DFT results

Cd2S2Te3Zn3 (R3m), (11-20)-oriented surface, 4.2 Å thick layer / HSE06 / calculated energy gap 3.12 eV
Co3FeNi6Pt4 (Pm) / r²SCAN / calculated energy gap 0.00 eV
N2Sc4Se3 (C2/m), (010)-oriented surface, 5.5 Å thick layer / HSEsol / calculated energy gap 1.47 eV
AgAu2Mg2 (P4/mbm), (100)-oriented surface, 11.2 Å thick layer / HSE06 / calculated energy gap 0.00 eV
CrMnTiV (P4mm), (110)-oriented surface, 10.2 Å thick layer / HSE12s / calculated energy gap 0.00 eV
Ni2Ta3 (I4/mmm), (110)-oriented surface, 4.5 Å thick layer / HSEsol / calculated energy gap 0.00 eV
AgIn3 (P-6m2) / PBEsol+D3(BJ) / calculated energy gap 0.00 eV
B19 MoRh / HISS / calculated energy gap 0.00 eV; vs experiment: MoRh (phase not stated): band gap 0 eV (a metal, no gap)
IrZnIn2 (P63/mmc) / BEEF-vdW / calculated energy gap 0.00 eV
Cs2CaCdI6 (P-3m1), (10-10) surface, 7.1 Å film / HSE06 / calculated energy gap 3.71 eV
As3Ru (P-1) / HSE06 / calculated energy gap 1.46 eV
F4NiSr (Cmc21), (010)-oriented surface, 21.5 Å thick layer / HISS (remark: not the ground state) / calculated energy gap 7.00 eV
AgC2Nb4Sn (P-6m2), (11-20)-oriented surface, 6.3 Å thick layer / r2SCAN+D3(BJ) / calculated energy gap 0.00 eV
AuCa3Ge2In3 (P-62m) / r²SCAN / calculated energy gap 0.00 eV
O5TiW (Cm) / HISS / calculated energy gap 3.42 eV
BaIrO4 (C2/c) / vdW-DF-C09 / calculated energy gap 0.00 eV
211 MAX phase AlCHf2, (10-10)-oriented surface, 8.4 Å thick layer / HSE06 / calculated energy gap 0.00 eV
CdMg2Se4Zn (P3m1), (11-20)-oriented surface, 10.4 Å thick layer / HSE06 / calculated energy gap 2.91 eV
ClIPb (P3m1), 2D slab, thickness of 3 layers / HSE06 / calculated energy gap 3.41 eV
Au3Ca2Sr (P4/mmm), (101)-oriented surface, 13.8 Å thick layer / HSE06 / calculated energy gap 0.00 eV
Ca2CdBi2 (Cmc21), (100) surface, 9.5 Å film / HSE06 / calculated energy gap 0.66 eV
CaINSr (R-3m), (11-20)-oriented surface, 7.7 Å thick layer / r²SCAN / calculated energy gap 1.55 eV
La3Co (Pnma), (001) surface, 9.7 Å film / HSE06 / calculated energy gap 0.00 eV; vs experiment: bulk La3Co (Pnma): band gap 0 eV (a metal, no gap)
V8Ga4B3C (R3m) / r²SCAN / calculated energy gap 0.00 eV
NNi6Pd2, thin film exposing the (111) face, thickness: approx. 8 Å, indexing: ordered cell, substitution: V for outermost Ni / PBEsol+DMFT / calculated energy gap 0.00 eV
ScAgTiSeS3 (C2/m) / HSE06 / calculated energy gap 0.48 eV
ordered Sn0.5Ge0.5Te (Fdd2), (100)-oriented surface, 6.5 Å thick layer / r²SCAN / calculated energy gap 0.00 eV
ordered Hg0.5Zn0.5O (R-3m), (10-10)-oriented surface, 3.7 Å thick layer / r²SCAN / calculated energy gap 0.00 eV
Nb5In (P4/mmm) / HISS / calculated energy gap 0.00 eV
Co3Fe (R-3m), (11-20)-oriented surface, 6.2 Å thick layer / HSE06 / calculated energy gap 0.00 eV
C2Ga2MnMo3 (P3m1) / HSE06 / calculated energy gap 0.00 eV
LaPdSi (P63/mmc) / r2SCAN+rVV10+SOC / calculated energy gap 0.00 eV